monoclinic Sn3HfO8 in P2, #3 by DFT-PBEsol -> average electron effective mass 0.27 m₀
monoclinic Mo8P5 in Pm, #6, Sb-for-P substitution (site 3 of 5), 1 in 10 by DFT-r2SCAN -> D(E) averaged from about 0.4 eV below to about 0.4 eV above EF 0.589 states/eV per atom
orthorhombic In2AgNi (100) surface in Imm2, #44, 8.8 Å film by TM (remark: doubtful: it includes the strain energy of another functional's geometry) -> surface formation energy 1.18 J m-2
monoclinic Sc4NS (010) surface in C2/m, #12, 10.0 Å film by DFT-r2SCAN -> mean nearest-neighbor separation 2.227 Å, extent of the slab's atomic coordinates along the surface normal 8.988 Å, shortest interatomic distance 1.983 Å
Y2O3, (001)-oriented slab, about 13 Å thick, with Sc for the outermost Y by DFT (LDA) -> computed energy band gap 3.18 eV
δ-AuSn in P63/mmc, Pd substituting for Sn, 12.5% Pd by vdW-DF3-opt2 -> D(E) averaged from about 0.4 eV below to about 0.4 eV above EF 0.400 states/eV per atom
orthorhombic MnGdCsSe3 in Cmcm, #63, Cl-for-Se substitution (next to 2 Mn), 1 in 18 by DFT-r2SCAN (remark: not the ground state) -> total magnetic moment per cell 71 μ_B, highest spin moment of any atom 7.047 μ_B
Ni2Si in Fm-3m by DFT-PBEsol -> ΔHf -0.43 eV/atom [observed: Ni2Si (Pnma): formation enthalpy = -140.7 kJ/mol (298 K)]
orthorhombic PbCdRbCs in Ama2, #40 by PET-OMat-S (machine-learned potential) -> G_VRH 4.38 GPa, Young's modulus (Voigt–Reuss–Hill average) 11.29 GPa, frequency of the highest optical mode at Γ in the computed cell 145.8 1/cm, mixing enthalpy with respect to Cmcm Cs2CdPb and Cmcm Rb2CdPb 2.377 meV atom⁻¹, Voigt-Reuss-Hill Poisson ratio ν_VRH 0.290, longitudinal wave velocity of the polycrystalline aggregate 1.781 km/s
orthorhombic Sb2Te3 in Fdd2, #43 by MS-B86bl (remark: doubtful: it relaxed to a cell whose proportions differ from the given one's by over 8%) -> volume 35.6 Å³/atom [observed: Sb2Te3 (R-3m): volume = 31.97 Å³/atom (302 K, diffraction)]
monoclinic AlGa2AsSe3 (010) surface in Cm, #8, 7.7 Å film by DFT-HSE06 (remark: doubtful: the cells may differ in a second way, such as a distortion that only some of them made, so their differences needn't come from the stated change) -> ionisation energy 6.51 eV
orthorhombic ordered Hg0.6Zn0.4Te (100) surface in Imm2, #44, 6.7 Å film by DFT-PBEsol -> conduction band minimum below the vacuum level 3.91 eV
Sc3Au2Cu in P4/mmm by BLYP (remark: doubtful: it includes the strain energy of another functional's geometry) -> ΔHf -0.68 eV/atom
rhombohedral Al2Zn13 in R-3m, #166, neutral Zn vacancy (6-fold site), 30-atom cell by DFT-r2SCAN -> average displacement of first-nearest-neighbor atoms away from the defect site -0.003 Å, max. displacement of host atoms 0.021 Å
hexagonal MoTi2C2Si in P6_3mc, #186 by r²SCAN+D3(BJ) -> D(E) averaged from about 0.4 eV below to about 0.4 eV above EF 0.331 states/eV per atom
trigonal Ag2SrBaSb2 in P-3m1, #164 by DFT-r2SCAN -> lattice parameter a 4.822 Å, length of lattice vector c 8.983 Å
WAlO4 in Cmmm, Ag substituting for W, 1 in 4 by AM05 (remark: doubtful: it includes the strain energy of another functional's geometry) -> substitutional energy 5.39 eV
tetragonal NiPd2Sc in P4/mmm, #123, neutral antisite Pd on the Ni sublattice, 32-atom cell by DFT-PBEsol (remark: doubtful) -> total magnetic moment per cell 1.962 μ_B
CaRh2 in Fd-3m by DFT-r2SCAN -> D(E) averaged from about 0.4 eV below to about 0.4 eV above EF 0.987 states/eV per atom
hexagonal ordered InP0.5As0.5 (11-20) surface in P-6m2, #187, 7.7 Å film by DFT-HSE06 (remark: doubtful) -> D(E) averaged from about 0.2 eV below to about 0.2 eV above EF 0.278 states/eV per atom
infinite-layer CuSrO2 in P4/mmm, #123, Rh-for-Sr substitution, 1 in 8 by DFT-r2SCAN -> D(E) averaged from about 0.4 eV below to about 0.4 eV above EF 0.219 states/eV per atom
CaRhCu4 in F-43m, Ag substituting for Cu, 1 in 16 by DFT (LDA) -> D(E) averaged from about 0.4 eV below to about 0.4 eV above EF 0.412 states/eV per atom
BC8 Si, W on a lattice site, 1 in 64 by r²SCAN+rVV10 (remark: doubtful: the moment doesn't fit the electron count, so bands are partly filled on this k-mesh) -> computed energy separation between the highest filled and lowest empty states 0.000 eV
FeCo5 in Cmmm, (010) surface, 5.3 Å film by DFT-PBEsol -> E_vac − EF 4.76 eV
Zr2Ti5N7 in R-3m, Pb substituting for Ti (site 3 of 3), 6.67% Pb by DFT-HSE06 (remark: doubtful: the cells may differ in a second way, such as a distortion that only some of them made, so their differences needn't come from the stated change) -> D(E) averaged from about 0.4 eV below to about 0.4 eV above EF 0.259 states/eV per atom
tetragonal Al4C2SSe in I-4, #82, Cl-for-Se substitution, 1 in 8 by DFT-r2SCAN -> lattice parameter a 5.097 Å, length of lattice vector c 9.723 Å, mean dopant–neighbour distance over the 4 closest atoms 2.571 Å, ΔV/V (per-atom volumes) -0.248 %
hexagonal Sn3Ni2RhLa3 (10-10) surface in P-62m, #189, 6.4 Å film by DFT-HSE06 (remark: doubtful: it includes the strain energy of another functional's geometry) -> surface formation energy 1.16 J m-2
trigonal BiNiTe in P3m1, #156, P-for-Bi substitution, 1 in 9 by PBEsol+DMFT -> largest screened d-shell local moment in the paramagnetic phase 0.051 μ_B, max. instantaneous d moment 0.985 μ_B
orthorhombic ordered Cd0.5Zn0.5S in Pmm2, #25, As-for-S substitution (next to 4 Cd), 1 in 12 by DFT-HSE06 (remark: doubtful) -> total magnetic moment per cell 0.000 μ_B, highest spin moment of any atom 0.000 μ_B
monoclinic Ga2Au8Mg in C2/m, #12 by DFT-PBEsol -> shortest interatomic distance 2.673 Å
monoclinic Al2InPd8 (100) surface in C2/m, #12, 6.4 Å film by DFT-r2SCAN -> D(E) averaged from about 0.2 eV below to about 0.2 eV above EF 0.447 states/eV per atom
tetragonal Ga2ZnAuBa (100) surface in I-4m2, #119, 9.2 Å film by DFT-PBEsol -> D(E) averaged from about 0.2 eV below to about 0.2 eV above EF 0.541 states/eV per atom